Al7Ni (C2/m, monoclinic) / MACE-MPA-0 (machine-learned potential) / shear modulus (Hill average) 27.07 GPa / Young's modulus (Hill average) 74.05 GPa / Poisson's ratio (Hill average) 0.368 / longitudinal speed of sound in a polycrystal 6.211 km/s / transverse speed of sound in a polycrystal 2.838 km/s / elastic Debye temperature 383.7 K
beta-gallium(II) selenide / DFT-LDA / calculated band gap 0.8 eV; vs experimental value: band gap 2.0 eV
Sn2Si6C5Ge3 (P3m1) / rev-vdW-DF2 / volume 15 Å³/atom
As4BGaIn2 (I-4, tetragonal), (100)-plane biaxial strain: +2%, cell clamped out of plane / HSE06@PBE / calculated smallest direct gap 0.772 eV
Al3As4Ga (P-3m1, trigonal) / GGA-PBEsol / density of states within about 0.2 eV of the Fermi level 0.300 states/eV per atom
rock salt lithium chloride (Fm-3m, cubic), (110)-plane biaxial strain: +4.5%, cell clamped out of plane / GGA-PBEsol (remark: without LO-TO splitting) / top optical phonon 167 cm-1; vs experimental value: LiCl (Fm-3m): highest zone-centre phonon 201 cm⁻¹ (film, far-infrared transmission)
GeSi2N4 (Pm), +1.6% uniaxial strain along [100] / GFN1-xTB (tight binding) / energy relative to the unstrained cell 1.493 meV/atom / uniaxial stress, positive in tension 2.588 GPa
Co3NiSi4 (R3, rhombohedral), ε_biax = +1.5% in the (0001) plane / GFN1-xTB (tight binding) / volume 12 Å³/atom
Ga3InP4 (R3m, rhombohedral) / GGA-PBEsol / volume 21 Å³/atom
AlC2Nb (P6_3mc, hexagonal), lattice parameters set to AlVC2 values / r2SCAN meta-GGA / calculated smallest direct gap 0.398 eV
CaClNSr (R3m, rhombohedral), ε_biax = +2.4% in the (0001) plane / r2SCAN meta-GGA / calculated smallest direct gap 2.512 eV
GeRu4Si3 (R3, rhombohedral), ε_biax = +3% in the (11-20) plane / HSEsol (remark: doubtful: the step to a band edge, which was taken from another method's bands, may not hold here) / calculated smallest direct gap 0.492 eV
Ca3AsCl3 (Pm-3m) / GGA-PBEsol / volume 26 Å³/atom
FeAs (P63/mmc) / MACE-MPA-0 (machine-learned potential) (remark: not the ground state) / energy of formation -0.1 eV/atom; vs experimental value: FeAs (westerveldite, Pnma): formation enthalpy -43.51 kJ/mol (298.15 K)
AgCd2GaS4 (Pmn2_1, orthorhombic) / r2SCAN meta-GGA / energy of formation -0.7 eV/atom
Pb2SSe (Amm2, orthorhombic) / r²SCAN+rVV10 / mean electron mass 0.17 m_e
BaNb3O6 (R3m, rhombohedral), [0001] axis strained uniaxially by +0.5% / GGA-PBEsol / volume 12 Å³/atom; vs experimental value: unstrained BaNb3O6 (R3m): volume 13.19 Å³/atom (diffraction)
hcp copper (P6_3/mmc, hexagonal), ε_biax = -1.6% in the (0001) plane / GFN1-xTB (tight binding) (remark: without LO-TO splitting) / top optical phonon 144 cm-1
Pb2Ge2SSe7 (Cm) / rev-vdW-DF2 / density of states within about 0.4 eV of the Fermi level 0.340 states/eV per atom
CoFe (R-3m, rhombohedral), initial space group R-3m / EAM (force field) / volume 11 Å³/atom; vs experimental value: CoFe (Pm-3m): volume 11.66 Å³/atom (diffraction)
tetragonal perovskite strontium stannate, external pressure of 7.5 GPa / GGA-PBE / density 6.444 g/cm³ / mean distance to the nearest neighbour 2.154 Å / shortest distance from Sn to another atom 2.049 Å; vs experimental value: SrSnO3 (perovskite, Pnma) at ambient pressure: density 6.434 g/cm³ (from unit-cell volume)
Ba2TaRuO6 (P4/mmm), -3% uniaxial strain along [100], other dimensions held / GGA-PBEsol / density of states within about 0.2 eV of the Fermi level 0.378 states/eV per atom / spin polarisation near the Fermi level -5.70 % / largest spin moment on one atom 0.195 μB
Ga2GeMgN4 (Pmm2, orthorhombic) / mBJ / mean electron mass 0.26 m_e
Pb2GaBiO6 (P4/mmm) / PET-OMat-S (machine-learned potential) / lowest optical phonon at the zone centre (negative if imaginary) -117.7 cm⁻¹
FSbSr2 (P4/mmm, tetragonal) / GGA-PBE (remark: doubtful: the gap is so narrow that the bands may be crossed or inverted) / calculated band gap 0.1 eV
fluorite-type Al2Cu / PET-OMat-S (machine-learned potential) / shear modulus (Hill average) 42.31 GPa / Young's modulus (Hill average) 110.5 GPa / elastic constant C11 144.2 GPa / elastic constant C12 70.58 GPa / elastic constant C44 46.44 GPa / Poisson's ratio (Hill average) 0.306; vs experimental value: Al2Cu (I4/mcm): shear modulus 41.4 GPa (4.2 K, ultrasonic pulse-echo), Poisson's ratio 0.34; Al2Cu (body-centred tetragonal, I4/mcm): Young's modulus 105 GPa
mercuric sulfide (HgS) (P6_3mc, hexagonal) / vdW-DF-C09 / energy of formation -0.4 eV/atom; vs experimental value: HgS (red, P3121): formation enthalpy -13.9 kcal/mol, or -0.3014 eV/atom (298 K)
N8Si3Zr3 (R3, rhombohedral), (0001)-plane biaxial strain: +2.4%, cell clamped out of plane / PET-OMat-S (machine-learned potential) / energy relative to the unstrained cell 13.12 meV/atom / mean in-plane stress, positive in tension 7.309 GPa
vanadium mononitride (VN) (P6_3mc, hexagonal), lattice parameters set to MoN values / GGA-PBEsol / density of states within about 0.4 eV of the Fermi level 0.547 states/eV per atom
In2GaAlAs4 (Pmm2), -1.6% biaxial strain in the (100) plane / GGA-PBEsol / longest distance from In to its first shell of neighbours 2.600 Å / strain normal to the (100) plane 1.163 %
zinc metasilicate (ZnSiO3) (Imm2, orthorhombic), ε_biax = +1.2% in the (100) plane / GGA-PBEsol / lattice constant a 2.736 Å / lattice constant b 10.99 Å / lattice constant c 5.938 Å / density 5.261 g/cm³ / mean distance to the nearest neighbour 1.846 Å / shortest distance from O to its first shell of neighbours 1.791 Å; vs experimental value: unstrained ZnSiO3 (ilmenite, R-3): density 5.253 g/cm³ (X-ray density, powder X-ray diffraction)
NiFe (R-3m), +2% uniaxial strain along [11-20], other dimensions held / GGA-PBE / density of states within about 0.2 eV of the Fermi level 0.892 states/eV per atom / mean Fermi velocity 3.448 10⁵ m/s / spin polarisation near the Fermi level -54.63 % / largest spin moment on one atom 2.483 μB; vs experimental value: unstrained Fe0.5Ni0.5 (alloy, Fm-3m): ordered moment 2.6 μB (for Fe, neutron diffraction and magnetometry)